Computed values

NaBr (Pm-3m) by DFT (LDA) => volume per atom 23.1 Å³ per atom [observed: NaBr (Fm-3m): volume 26.65 Å³/atom (305 K, diffraction)]